DFT results

[DFT-PBEsol] CaTiN2 [I-42d], on the lattice of CaSnN2: static dielectric constant = 38
[DFT-PBEsol] AlAsO4 [Fd-3m]: static dielectric constant = 16
[DFT-PBEsol] Cd5ZnS4Se2 [Cm, No. 8] (remark: doubtful): static dielectric constant = 10
[DFT-PBEsol] InSbO3 [R3m, No. 160]: static dielectric constant = 10
[DFT-r2SCAN] CuBC4N4 [P-43m], -1.2% biaxial strain in the (111) plane: static dielectric constant = 3
[DFT-PBEsol] Mg2BaSeS2 [Immm, No. 71], -1.5% uniaxial deformation along [001]: static dielectric constant = 15
[DFT-PBEsol] Li2KCs3P2 [Pm, No. 6], sheared by +1.12% between the [001] and [010] axes (remark: doubtful): static dielectric constant = 16
[DFT-r2SCAN] ordered Mg0.4Cd0.6S [R3m, No. 160], 1 GPa: static dielectric constant = 8
[DFT-PBEsol] Sr2Ca2Mg2As3P [Cm] (remark: doubtful): static dielectric constant = 18
[r²SCAN+D3(BJ)-ATM] Ba4SeS2Te [Pmmm, No. 47], +1.5% uniaxial deformation along [001]: static dielectric constant = 16
[DFT-r2SCAN] baddeleyite titania: static dielectric constant = 26; vs lab value: TiO2 (rutile, P42/mnm): static permittivity = 96 (293 K, 1 kHz to 100 MHz)
[r²SCAN+D3(BJ)] wolframite-type magnesium molybdate [P2/c, No. 13], 2 GPa: static dielectric constant = 14; vs lab value: MgMoO4 (C2/m) at ambient pressure: static permittivity = 7 (polycrystal, microwave measurement)
[DFT-PBEsol] Ca3S2Se [P-3m1, No. 164]: static dielectric constant = 12
[DFT-r2SCAN] LuSbO4 [I41/a, No. 88]: static dielectric constant = 31
[DFT-PBEsol] cesium peroxide [Cmce, No. 64], +2.25% [010] uniaxial strain, lateral dimensions fixed: static dielectric constant = 10
[DFT-r2SCAN] In2MgSiN4 [I-42m, No. 121]: static dielectric constant = 10
[DFT-PBEsol] LuBa2AsO6 [Fm-3m, No. 225]: static dielectric constant = 21
[r²SCAN+D3(BJ)-ATM] lithium niobite (LiNbO2), biaxially strained by +2% in the (10-10) plane: static dielectric constant = 16
[DFT-r2SCAN] TeS [P1, No. 1], biaxially strained by -2% in the (001) plane (remark: doubtful: it relaxed to a cell whose proportions differ from the given one's by over 8%): static dielectric constant = 13
[GAM] Sr2BaLi3P3 [R32, No. 155] (remark: doubtful): static dielectric constant = 32
[DFT-PBEsol] CuGeNO [Pmc21] (remark: doubtful): static dielectric constant = 9
[DFT-r2SCAN] RbKCsRhH6 [P3m1]: static dielectric constant = 7
[DFT (LDA)] RhNaS2 [R-3m, No. 166] (remark: doubtful): static dielectric constant = 15
[r²SCAN+D4] magnesium telluride [R3m, No. 160]: static dielectric constant = 7; vs lab value: MgTe (β, wurtzite, P63mc): static permittivity = 6.1
[DFT-PBEsol] La2Ba2O2S3 [C2/m, No. 12] (remark: doubtful: it relaxed to a cell whose proportions differ from the given one's by over 8%): static dielectric constant = 16
[DFT-PBEsol] calcium metavanadate [C2/m, No. 12], +1% uniaxial deformation along [001]: static dielectric constant = 11; vs lab value: unstrained CaV2O6 (C2/m): static permittivity = 10.2 (powder, microwave dielectric measurement)
[DFT-PBEsol] rock-salt calcia [Fm-3m, No. 225], sheared by +5.4% between the [110] and [001] axes: static dielectric constant = 16; vs lab value: unstrained CaO (Fm-3m): static permittivity = 11.96
[DFT-r2SCAN] Ga2Mg2CaN4 [Cm, No. 8]: static dielectric constant = 16
[DFT-r2SCAN] SrGa2Se2Te2 [Cccm], on the lattice of BaGa2Se2Te2: static dielectric constant = 13
[DFT-r2SCAN] Ag2Sr2AsPO8 [Amm2, No. 38], -1% uniaxial deformation along [010]: static dielectric constant = 11
[DFT-r2SCAN] TaZnLaCaO6 [Cm, No. 8]: static dielectric constant = 46
[r²SCAN+D3(BJ)-ATM] SrBa2Cl6 [P-62m, No. 189], sheared by +4.5% between the [1-100] and [0001] axes: static dielectric constant = 9